Calculated properties

PBE+D3(BJ) gives Hf3S3Te2Se in P31m a lattice constant a of 6.431 Å, a lattice constant c of 6.181 Å, a density of 7.244 g/cm³, a mean distance to the nearest neighbour of 2.622 Å, a shortest distance from S to its first shell of neighbours of 2.529 Å and a longest distance from S to its first shell of neighbours of 2.540 Å.
PBE gives CdHgPCl in Pmm2 a lattice constant a of 4.505 Å, a lattice constant b of 4.521 Å, a lattice constant c of 5.799 Å, a density of 5.334 g/cm³, a mean distance to the nearest neighbour of 2.538 Å and a shortest distance from Hg to its first shell of neighbours of 2.442 Å.
PBE predicts that WMoAl10 in P312 (+1% uniaxial strain along [1-100]) has a lattice constant a of 4.946 Å, a lattice constant c of 8.870 Å, a density of 4.888 g/cm³, a mean distance to the nearest neighbour of 2.754 Å, a shortest distance from Mo to its first shell of neighbours of 2.749 Å and a longest distance from Mo to its first shell of neighbours of 2.868 Å.
PBE predicts that Ti6AlSiC4 in P-6m2 has a lattice constant a of 3.078 Å, a lattice constant c of 18.17 Å, a density of 4.348 g/cm³ and a mean distance to the nearest neighbour of 2.221 Å. In the lab, Ti3Si0.5Al0.5C2 (alloy, P63/mmc) shows a density of 4.35 g/cm³ (polycrystal, 298 K).
PBE gives L12 NbRu3 a lattice constant a of 3.892 Å, a density of 11.15 g/cm³ and a mean distance to the nearest neighbour of 2.752 Å.
PBE gives Ti2GaAl in P4/mmm a lattice constant a of 2.826 Å, a lattice constant c of 8.024 Å, a density of 4.986 g/cm³, a mean distance to the nearest neighbour of 2.814 Å, a shortest distance from Ti to its first shell of neighbours of 2.810 Å and a longest distance from Ti to its first shell of neighbours of 2.853 Å.
r²SCAN gives GeSi3O8 in P3 a lattice constant a of 5.064 Å, a lattice constant c of 8.725 Å, a density of 2.441 g/cm³ and a mean distance to the nearest neighbour of 1.618 Å.
PBE predicts that In4AlP2As3 in R3m has a lattice constant a of 4.240 Å, a lattice constant c of 52.13 Å, a density of 4.745 g/cm³ and a mean distance to the nearest neighbour of 2.572 Å.
PBE predicts that a 2D sheet of TaMoSe4 has a lattice constant a of 3.406 Å, a lattice constant b of 5.908 Å, a mean distance to the nearest neighbour of 2.570 Å and a height between the outermost atoms of 3.352 Å.
PBEsol predicts that HfZrN2 in P4/mmm (-3% (001) biaxial strain) has a lattice constant a of 3.103 Å, a lattice constant c of 4.579 Å, a density of 11.21 g/cm³, a mean distance to the nearest neighbour of 2.194 Å, a shortest distance from Hf to its first shell of neighbours of 2.194 Å and a longest distance from Hf to its first shell of neighbours of 2.289 Å.
PBEsol gives V2FeAu in P4/mmm (at p = 16 GPa) a lattice constant a of 3.061 Å, a density of 11.80 g/cm³, a shortest distance from Fe to its first shell of neighbours of 2.436 Å and a change in volume of -6.709 %.
PBEsol gives Mg3FeF8 in Cmmm a lattice constant a of 6.581 Å, a lattice constant b of 6.598 Å, a lattice constant c of 6.240 Å, a density of 3.441 g/cm³, a mean distance to the nearest neighbour of 1.993 Å and a shortest distance from F to its first shell of neighbours of 1.979 Å.
PBE predicts that AuCu3-type LuGa3 (+3% [111] uniaxial strain) has a lattice constant a of 4.238 Å, a density of 8.387 g/cm³, a mean distance to the nearest neighbour of 2.960 Å, a shortest distance from Ga to its first shell of neighbours of 2.960 Å, a longest distance from Ga to its first shell of neighbours of 3.033 Å and a mean transverse strain of -0.684 %. When unstrained LuGa3 (Pm-3m) is measured, a = 4.169 Å (diffraction).
PBE gives BAlAsSb in P3m1 a lattice constant a of 3.860 Å, a lattice constant c of 6.530 Å, a density of 4.621 g/cm³ and a mean distance to the nearest neighbour of 2.255 Å.
r²SCAN predicts that ScAlN2 in Cm (-1% (010) biaxial strain) has a lattice constant a of 17.36 Å, a lattice constant b of 3.345 Å, a lattice constant c of 5.008 Å, a density of 3.424 g/cm³, a mean distance to the nearest neighbour of 1.928 Å and a shortest distance from Al to its first shell of neighbours of 1.846 Å.
PBEsol predicts that HfSnGe2O8 in Cmm2 (-2.4% (010) biaxial strain) has a lattice constant a of 6.343 Å, a lattice constant b of 6.589 Å, a lattice constant c of 5.977 Å, a density of 7.584 g/cm³, a mean distance to the nearest neighbour of 1.898 Å and a shortest distance from O to its first shell of neighbours of 1.851 Å.